Calculated properties

| Compound | Space group | Case | Method | Remark | Result | observed |
|---|---|---|---|---|---|---|
| tetragonal CuPN$_{2}$ | I-42d | - | HSE06+BSE | - | refractive index at 589 nm with excitons 2.441 | - |
| rhombohedral SrBaTe$_{2}$ | R-3m | under uniaxial strain of +1.5% in the [11-20] direction | r²SCAN | - | static dielectric constant 11.2 | - |
| cubic GaZnZr | F-43m | - | HSE | doubtful: it includes the strain energy of another functional's geometry | formation energy -0.17 eV/atom | - |
| tetragonal Li$_{2}$KCsTe$_{2}$ | P4mm | - | HSE | - | theoretical smallest direct gap 2.959 eV; hole mass (harmonic mean over directions) 0.761 m_e | - |
| trigonal LiI | P-3m1 | under uniaxial strain of +1% in the [1-100] direction | DD-r²SCANH | - | theoretical smallest direct gap 6.675 eV | unstrained LiI (Fm-3m): band gap 6.4 eV |
| tetragonal Zn$_{2}$RhTa | P4mm | - | PET-OMat-S (machine-learned potential) | - | bulk modulus 127 GPa | - |
| tetragonal AlSnSe | P4/nmm | - | HSE | - | theoretical band gap 0.00 eV | - |
| trigonal ZnMg$_{3}$O$_{4}$ | P3m1 | - | rMS-RPBEl | - | formation energy -2.19 eV/atom | - |
| magnesite (MgCO3) | R-3c | - | WC | - | volume 9.4 Å³/atom | volume 9.30 Å³/atom (diffraction) |
| tetragonal SnZnRb$_{2}$Te$_{4}$ | I-42m | - | r²SCAN | - | mean electronic relative permittivity 6.415; long-wavelength refractive index (mean over directions) 2.533 | - |
| Ti6Ga2N | P-3m1 | - | r²SCAN+D3(BJ)-ATM | - | volume 14.6 Å³/atom | - |
| cubic Sn$_{3}$Ge | Fm-3m | - | HSE | doubtful: the k-mesh, or the interpolation on it, may be too coarse | density of states within about 0.2 eV of the Fermi level 0.545 states/eV per atom; mean Fermi velocity 13.15 10⁵ m/s | - |
| trigonal HgCd$_{3}$S$_{2}$Se$_{2}$ | P3m1 | - | PET-OMat-S (machine-learned potential) | without LO-TO splitting | highest zone-center phonon frequency 270 cm-1 | - |
| rhombohedral LaCa$_{2}$N$_{2}$ | R-3m | - | HSE06+D3(BJ) | - | volume 21.0 Å³/atom | - |
| RbK2LaBr6 | R3 | -0.5% biaxial strain in the (0001) plane | N12-SX | - | theoretical band gap 5.88 eV | - |
| rhombohedral Li$_{6}$TeO$_{6}$ | R-3 | - | MACE-MPA-0 (machine-learned potential) | - | volume 9.2 Å³/atom | volume 9.70 Å³/atom (diffraction) |